La4Si3 (space group I-43d) by PET-MAD-S 1.6 (machine-learned potential) -> bulk elastic modulus 60 GPa
AgAl5 (space group P3m1), neutral interstitial B atom (B_i), 48-atom cell by r2SCAN+SOC -> density of states within about 0.4 eV of the Fermi energy 0.341 states/eV per atom
SrRhSn(100) surface (space group P4/nmm), 13.4 Å film by r2SCAN+SOC -> electron work function 3.11 eV
TaWN2 (space group Cmc21) by r2SCAN+SOC -> density of states within about 0.2 eV of the Fermi energy 0.397 states/eV per atom
Na4TiO4 (space group P-1), neutral O vacancy defect (Vac_O) (site 3 of 4), 36-atom cell by HISS -> calculated max. energy gap near EF 3.551 eV, calculated energy gap between occupied and unoccupied states 2.392 eV
AlGeP (space group P3m1), (11-20) surface, 3.9 Å film by TM (remark: doubtful: it includes the strain energy of another functional's geometry) -> surface energy 0.88 J m⁻²
MnFeAs (space group F-43m), Mg on the Mn site (Mg_Mn), 1 in 8 by optB86b-vdW (remark: doubtful: it includes the strain energy of another functional's geometry) -> substitution energy 0.63 eV
Zr5Ir3 (space group P63/mcm), Au substituting for Ir, 8.33% Au by vdW-DF-cx -> density of states within about 0.4 eV of the Fermi energy 0.908 states/eV per atom
Sr2Ag2Ge(010) surface (space group C2/c), 11.9 Å film by PBEsol -> electron work function 3.02 eV
Ba2RuZnN (space group P4/mmm), O substituting for N, 1 in 6 by r2SCAN -> density of states within about 0.4 eV of the Fermi energy 0.517 states/eV per atom
InPd4Sb3(010) surface (space group Imm2), 5.6 Å film by r2SCAN+SOC -> electron work function 4.75 eV
La3Ni4Ga2(010) surface (space group C2/m), 4.2 Å film by LDA (remark: doubtful: it includes the strain energy of another functional's geometry) -> surface energy 1.39 J m⁻²
CaIrFeGe2 (space group I-4m2) by r2SCAN (remark: doubtful: it includes the strain energy of another functional's geometry) -> ΔHf -0.47 eV/atom
MgCu5 (space group P6/mmm), neutral Cu vacancy defect (Vac_Cu) (8-fold site), 36-atom cell by PBEsol -> density of states within about 0.4 eV of the Fermi energy 0.345 states/eV per atom
Ta5C2N3 (space group Cm), Zr on the Ta site (Zr_Ta) (site 5 of 5), 1 in 15 by HSE06 -> substitution energy 0.41 eV
Rb2PdI2Br4 (space group I4/mmm), Cl on the Br site (Cl_Br), 1 in 16 by r2SCAN+SOC -> calculated max. energy gap near EF 0.477 eV, calculated energy gap between occupied and unoccupied states 0.477 eV
MgAg2In (space group Fm-3m), Au on the Ag site (Au_Ag), 1 in 16 by PBEsol -> substitution energy -0.49 eV
MgBe2Te3(010) surface (space group Cc), 18.9 Å film by PBEsol+D3(BJ) (remark: doubtful: it includes the strain energy of another functional's geometry) -> surface energy 0.67 J m⁻²
Co2B (space group I4/mcm), Re substituting for Co, 1 in 16 by r2SCAN -> density of states within about 0.4 eV of the Fermi energy 0.704 states/eV per atom, spin polarisation in the vicinity of the Fermi level -47.89 %, total spin magnetic moment of the cell 19.79 μ_B, highest spin magnetic moment among all atomic sites 1.552 μ_B
KNi2Sb2P2(100) surface (space group Immm), 15.7 Å film by r2SCAN -> surface energy 0.85 J m⁻²
Ti2CF2 (space group P-3m1), neutral C vacancy defect (Vac_C), 35-atom cell, from the pure elements by HSE06+D3(BJ) (remark: doubtful: it includes the strain energy of another functional's geometry) -> E_f 3.75 eV
ordered Cd0.5Zn0.5I2 (space group P-4m2), Br on the I site (Br_I) (next to 2 Cd), 1 in 16 by r2SCAN+D3(BJ) -> lattice parameter a 4.241 Å, c-axis lattice parameter 12.71 Å, ⟨dNN⟩ (dopant site, 2-fold coordination) 2.635 Å, relative change in volume per atom -1.056 %
ordered Na0.5Li0.5BC (space group Pmm2) by HSE06 -> bulk elastic modulus 151 GPa
Ir2Pt (space group I4/mmm) by PBEsol -> average volume per atom 14.4 Å3/atom
Sr (space group Im-3m) by WC -> average volume per atom 49.2 Å3/atom [lab value: Sr (Fm-3m): volume 56.32 Å³/atom (diffraction)]
CeTeCl, (001) film, about 8 Å thick, with O for the outermost Te by HSE06 -> ionisation energy 4.93 eV
CsTiSe2 (space group C2/c) by PBEsol -> bulk elastic modulus 15 GPa
Ca3EuBi2Sb4 (space group Cm) by HSE06 -> total magnetic moment per atom 0.69 μB per atom
Au8In (space group C2/m), neutral interstitial C atom (C_i), 27-atom cell, In-rich by PBEsol (remark: doubtful) -> E_f 4.38 eV
La5Cu4Zn(110) surface (space group P4/mmm), 7.6 Å film by MACE-MPA-0 (machine-learned potential) -> surface energy 0.72 J m⁻²
La2IrAu3Al4 (space group P-4m2), neutral Ir antisite on the Al site (Ir_Al) (site 1 of 3), 30-atom cell, from the pure elements by PET-MAD-S 1.6 (machine-learned potential) -> E_f 1.45 eV
Fr2NaTlCl6 (space group Fm-3m), neutral Tl-on-Na antisite, 40-atom cell, from the pure elements by r2SCAN -> E_f 2.02 eV